Simulation summary

formula  symmetry  system  experiment  functional  remark  result
tetragonal Ba2CuGa7  P4mm  neutral barium self-interstitial, 30-atom simulation cell  -  DFT-r2SCAN  -  largest displacement of a host atom 1.743 Å
MnPd2Ga  I4/mmm  (100) surface, 7.9 Å film  -  DFT-HSE06  -  theoretical energy band gap 0.0 eV
BaAgSb  -  slab model of the (100) surface, film thickness ~7 Å, plane indexed on the ordered lattice  -  DFT-HSE06  -  E_vac − EF 3.3 eV
monoclinic Zr2Ti2TeSe4S3  Pm  -  -  OFR2  -  theoretical energy band gap 0.0 eV
monoclinic GaTe  C2/m  two-dimensional structure, 1 monolayer  GaTe (C2/m): band gap = 1.67 eV (nanostructure, 4 layers, room-temperature photoluminescence peak)  PBE0@PBE  -  theoretical energy band gap 2.8 eV
In2PAs  P3m1  -  -  DFT-r2SCAN  -  theoretical largest spacing between adjacent energy levels near the Fermi level 0.462 eV; theoretical E_LUMO − E_HOMO 0.462 eV
monoclinic HfPtZn  P2_1/m  -  -  DFT-r2SCAN  -  unit cell dimension a 4.331 Å; b 5.233 Å; cell length c 4.987 Å; ρ 14.32 g/cm³; mean NN distance 2.690 Å; average bond length from Zn to its 12 closest atoms 2.876 Å
CsZnAs  C2/m  (010) surface, 6.3 Å film  -  HSE12s  -  ionization energy 3.9 eV
tetragonal Cu2InAlTe4  I-4  (100) surface, d_slab = 6.1 Å  -  DFT-r2SCAN  -  ionization energy 5.0 eV
triclinic Zr3Ge  P1  neutral zirconium-on-germanium antisite defect, zirconium-rich, 32 atoms/cell  -  PET-OMAD-S (machine-learned potential)  -  E_form 0.8 eV
orthorhombic Sr2AgGa  Amm2  (010) surface, d_slab = 4.5 Å  -  DFT-r2SCAN  -  surface formation energy 0.6 J m-2
cubic Ni8N  Fm-3m  palladium substitutional on nickel (13-fold site), sublattice concentration 1/32  -  DFT-r2SCAN  -  substitution energy E_sub 0.5 eV
tetragonal IrAl2O6  P4_2/mnm  -  -  DFT-HSE06  -  density of electronic states g(E) within roughly 0.4 eV on either side of the Fermi level 0.218 states/eV per atom
monoclinic NaTmS2O8  P2_1/m  (010) surface, d_slab = 10.3 Å  -  DFT-HSE06  -  ionization energy 8.7 eV
tetragonal Mg2TiAu3  P4/mmm  -  -  MACE-MPA-0 (machine-learned potential)  -  formation energy per atom -0.5 eV per atom
hexagonal Y5Ge3  P6_3/mcm  scandium substitutional on yttrium (8-fold site), sublattice concentration 1/20  -  DFT-PBEsol  -  density of electronic states g(E) within roughly 0.4 eV on either side of the Fermi level 0.659 states/eV per atom
Na10LiCuAs4  P2/m  -  -  PET-MAD-S 1.6 (machine-learned potential)  -  VRH shear modulus G 9.17 GPa; E_Hill 24.44 GPa; frequency of the highest optical mode at Γ in the computed cell 541.5 1/cm; formation energy referenced to the R-3m phases of Na5CuAs2 and Na5LiAs2 0.966 meV per atom; Poisson's ratio (Voigt–Reuss–Hill average) 0.333; vL (polycrystal) 3.668 km s⁻¹
Ag2TeSe4  Pbam  -  -  DFT-HSE06  -  density of electronic states g(E) within roughly 0.4 eV on either side of the Fermi level 0.318 states/eV per atom
cubic Nb3Sb2Te5  I-43m  lead substitutional on antimony, sublattice concentration 1/8  -  vdW-DF2  -  net μ_spin per cell 0.998 μ_B; largest local magnetic moment (spin contribution) 0.167 μ_B
trigonal HfTi2TaN4  P3m1  zirconium substitutional on tantalum (site 1 of 2), x_Zr = 25%  -  DFT-PBEsol  -  density of electronic states g(E) within roughly 0.4 eV on either side of the Fermi level 0.355 states/eV per atom
hexagonal YPd2Si  P6_3/mmc  (10-10) surface, d_slab = 11.0 Å  -  SCAN+rVV10  -  E_vac − EF 3.5 eV
hexagonal TiPtGa  P6_3/mmc  tantalum substitutional on titanium, sublattice concentration 1/12  -  DFT-PBEsol  -  density of electronic states g(E) within roughly 0.4 eV on either side of the Fermi level 0.642 states/eV per atom
monoclinic Sc2Zr2O7  C2/m  (110) surface, d_slab = 15.8 Å  -  DFT-HSE06  doubtful: the cells may differ in a second way, such as a distortion that only some of them made, so their differences needn't come from the stated change  theoretical energy band gap 5.6 eV
tetragonal FePd2Cu  I4/mmm  (100) surface, d_slab = 9.7 Å  -  DFT-PBEsol  -  surface formation energy 2.1 J m-2